Simulation summary

formula, space group, system, functional, remark, result, experimental value
GaAlSb2, P-4m2, -, PBE, -, cell volume per atom 30.4 Å³/atom, -
In2AlP2Sb, Imm2, -, r2SCAN, -, directionally averaged hole effective mass (harmonic mean) 0.167 m_0, -
NiCoSi2, P4/mmm, -, r2SCAN, -, D(E) averaged from about 0.2 eV below to about 0.2 eV above EF 0.482 states/eV per atom; average band velocity magnitude at EF 4.240 10⁵ m/s, -
PdCo2Si6, P-3m1, -, r2SCAN, -, "volumetric mass density 5.359 g cm⁻³; average nearest-neighbour interatomic distance 2.286 Å; a 3.774 Å; cell length c 9.868 Å; ⟨dNN⟩ (Pd site, 8-fold coordination) 2.497 Å", -
GeSb2Te4, R3m, -, r2SCAN+rVV10, -, E_f -0.10 eV atom⁻¹, GeSb2Te4 (phase not stated): formation enthalpy -92 kJ/mol
CsInSe, Cmcm, -, PBEsol, -, cell volume per atom 36.5 Å³/atom, -
ZrTiAs2, P3m1, "ordered, space group P3m1, 23% unlike pairs", PET-OMat-S (machine-learned potential), -, E_f -1.02 eV atom⁻¹, -
Li2CdSiO4, C2/m, "+2.4% biaxial strain in the (001) plane, other dimensions held", PBEsol, -, me* 0.41 m_0, -
SnNiTe2, R-3m, -, PBE, doubtful: it includes the strain energy of another functional's geometry, E_f -0.10 eV atom⁻¹, -
SnSe2, -, sheet, r2SCAN, without LO-TO splitting, highest-frequency Γ mode without LO–TO splitting 261 cm^-1, -
TaNb2C3, Immm, on the lattice of TaNb2N3, PBE, -, D(E) averaged from about 0.2 eV below to about 0.2 eV above EF 0.322 states/eV per atom, -
SnSi2Ge3, Imm2, uniaxial strain ε = +0.5% along [001], r2SCAN, -, a 4.041 Å; unit-cell parameter b 12.12 Å; cell length c 5.765 Å; volumetric mass density 4.620 g cm⁻³; average nearest-neighbour interatomic distance 2.434 Å; d_min(Sn–first shell) 2.599 Å, -
LaYO3, C2/m, -3% biaxial strain in the (001) plane, r2SCAN, -, longest center-to-vertex distance in the O coordination polyhedron 2.983 Å; ε⊥ (normal to the (001) plane) 1.587 %, -
AuCu2Co, F-43m, -, SevenNet-l3i5 (machine-learned potential), -, cell volume per atom 13.4 Å³/atom, -
hessite (Ag2Te), -, strained +4.5% in shear between [010] and [100], PBEsol, doubtful, D(E) averaged from about 0.4 eV below to about 0.4 eV above EF 0.090 states/eV per atom, -
4H-Ag, -, uniaxial strain ε = +0.75% along [1-100], PBEsol, -, average Poisson strain -0.256 %, -
TaVCN, R3m, at the lattice parameters of TaNbCN, revTPSS, -, calculated bandgap 0.00 eV, -
Be3TlPBi2, P-6m2, -, PBE, -, cell volume per atom 22.5 Å³/atom, -
WS2, P63/mmc, on the lattice of WSe2, PBE0, -, calculated bandgap 1.86 eV, "WS2 (layered van der Waals crystal, P63/mmc): band gap 1.4 eV (300 K, ionic liquid-gated ambipolar transistor transfer curves)"
GeP2Se4, I-4m2, -, PBE, -, cell volume per atom 21.6 Å³/atom, -
BiSbTe3, -, "two-dimensional crystal, in-plane strain: -1%, biaxial", MACE-MPA-0+D3(BJ) (machine-learned potential), without LO-TO splitting, highest-frequency Γ mode without LO–TO splitting 185 cm^-1, -
H, Cmmm, strained +1.5% in shear between [010] and [100], rev-vdW-DF2, -, strain-induced change in total energy 0.028 meV/atom; shear stress σs 0.022 GPa, -
Sn3Ge3Si4, Imm2, +1.5% uniaxial strain along [010], PBE, -, D(E) averaged from about 0.2 eV below to about 0.2 eV above EF 0.106 states/eV per atom; strain-induced change in total energy 1.501 meV/atom; uniaxial stress (tension positive) 1.188 GPa, -
GeSn5N8, F-43m, +1.5% uniaxial strain along [001], PET-OMat-S (machine-learned potential), -, strain-induced change in total energy 1.618 meV/atom; uniaxial stress (tension positive) 2.710 GPa, -
chalcopyrite CuGaSe2, -, "+1.6% (001) biaxial strain, out-of-plane dimension fixed", PET-OMAD-S (machine-learned potential), without LO-TO splitting, highest-frequency Γ mode without LO–TO splitting 226 cm^-1, "unstrained CuGaSe2 (chalcopyrite, I-42d): highest zone-centre phonon 273 cm⁻¹ (single crystal, E mode, Raman)"
GaAlAs2, P3m1, "ordered, space group P3m1, 50% unlike pairs", MACE-MPA-0 (machine-learned potential), -, cell volume per atom 23.6 Å³/atom, -
MgMnO2, Cm, -, PBE, not the ground state; doubtful: the gap is so narrow that the bands may be inverted, directionally averaged hole effective mass (harmonic mean) 2.610 m_0, -
RhPd2, C2/m, uniaxial strain ε = -0.75% along [100], PBE, -, a 14.17 Å; unit-cell parameter b 2.784 Å; cell length c 4.770 Å; volumetric mass density 11.78 g cm⁻³; average nearest-neighbour interatomic distance 2.708 Å; d_min(Rh–first shell) 2.665 Å, -
V3W4N7, P3m1, uniaxial strain ε = +1.6% along [0001], r2SCAN, -, D(E) averaged from about 0.4 eV below to about 0.4 eV above EF 0.426 states/eV per atom; strain-induced change in total energy 5.462 meV/atom; uniaxial stress (tension positive) 11.53 GPa, -
InGa2Al3N6, Cm, pressurized to 4 GPa, r2SCAN, doubtful, directionally averaged hole effective mass (harmonic mean) 0.784 m_0, -
In3PAsSb, P3m1, -, PBE, -, E_f -0.17 eV atom⁻¹, -
La2CuZrS6, Fm-3m, at the lattice parameters of La2CuTiS6, PBEsol, -, "average nearest-neighbour interatomic distance 2.456 Å; ⟨dNN⟩ (Zr site, 6-fold coordination) 2.393 Å", -